Calculated properties

[SevenNet-l3i5 (machine-learned potential)] PbTe (P63/mmc), uniaxial strain ε = -1.6% along [11-20] (remark: without LO-TO splitting): highest zone-center phonon = 97 cm⁻¹; vs measured: unstrained PbTe (rocksalt, Fm-3m): highest zone-centre phonon 31.46 cm⁻¹ (296 K, inelastic neutron scattering)